Compound  Symmetry  System  lab value  Functional  Remark  Result
IrCo2  P-3m1  +1.6% (0001) biaxial strain  -  GGA-PBEsol  -  magnetic moment 0.0 Bohr magnetons per atom
C8H6BrN  P-1  -  -  LDA  -  calculated energy gap 3.4 eV
MgIn2SnAs4  P1  -  -  PET-MAD-S 1.6 (machine-learned potential)  -  K0 52 GPa
CoNiGe2Si2  R3m  -  -  PET-OMat-S (machine-learned potential)  -  K0 134 GPa
CaBaP2Te3Se3  P1  -  -  PET-MAD-S 1.6+D3(BJ) (machine-learned potential)  without LO-TO splitting  highest optical phonon frequency at Γ 447 cm-1
C10H6Tl2F4N4  C2/m  at p = 1 GPa  -  r2SCAN+D3(BJ)  -  volume per atom 11 Å^3/atom
BaPd4O8  R-3m  on the lattice of BaNi4O8  -  HSE  doubtful: the cells may differ in a second way, such as a distortion that only some of them made, so their differences needn't come from the stated change  DOS near EF (about ±0.4 eV) 0.400 states/eV per atom
CoPd5  P-6m2  -  -  r2SCAN+rVV10  -  magnetic moment 0.7 Bohr magnetons per atom
InGa3Te2Se2  Cm  uniaxial strain ∥ [010]: -1%  -  HSE06+D3  -  calculated energy gap 1.1 eV
Sc3Ir2Mg3  P-62m  -  -  HSE  -  formation energy per atom -0.6 eV/atom
WRu4  I4/m  -  -  MACE-MPA-0 (machine-learned potential)  -  volume per atom 14 Å^3/atom
TaSi2  Pnma  at the lattice parameters of MoSi2  unstrained TaSi2 (P6222): band gap = 0 eV (a metal, no gap)  optB88-vdW  -  calculated energy gap 0.0 eV
SnPo  F-43m  -  -  PBEsol+SOC  -  DOS near EF (about ±0.2 eV) 0.385 states/eV per atom; mean carrier speed at the Fermi energy 5.346 10⁵ m/s
BaCu2Ga  R-3m  -  -  r²SCAN  -  formation energy per atom -0.3 eV/atom
TlC4O2F2  P-1  uniaxial strain ∥ [010]: +1.5%  unstrained TlC4O2F2 (P-1): volume = 13.59 Å³/atom (293 K, diffraction)  GGA-PBEsol  -  volume per atom 14 Å^3/atom
C4Cl6  C2/m  at 1.5 GPa  -  vdW-DF3-opt1  doubtful  harmonic mean of the directional hole effective masses 1.722 m₀
C10H8I2F2N2Pt  P-1  at p = 0.5 GPa  -  HSE06+D3(BJ)  doubtful  harmonic mean of the directional hole effective masses 2.121 m₀
HfMn2Ni9  P4/mmm  uniaxial strain ∥ [100]: -0.75%  -  r²SCAN  -  magnetic moment 0.9 Bohr magnetons per atom
ScNiCr2O6  R3  uniaxial strain ∥ [11-20]: -3.6%, transverse dimensions constant  -  r²SCAN  -  average nearest-neighbour interatomic distance 1.915 Å; smallest first-neighbour distance of scandium 1.995 Å; longest Sc bond length in the first coordination shell 2.236 Å
Ta2W3Pb  Cmmm  -  -  r²SCAN  -  formation energy per atom 0.4 eV/atom
La3RuSn  Fmmm  -  -  r²SCAN  -  calculated energy gap 0.0 eV
alpha-Ga4GeO8  C2/m  uniaxial strain ∥ [010]: -1.5%  -  GGA-PBEsol  -  E_strain 2.367 meV atom⁻¹; uniaxial normal stress (compression negative) -4.469 GPa
C6H9BrN2S2  C2/c  -  volume = 11.80 Å³/atom (291 K, diffraction)  r2SCAN+D3(BJ)  -  volume per atom 11 Å^3/atom
TaMn2In  P4/mmm  ferromagnetic  -  LDA  -  calculated energy gap 0.0 eV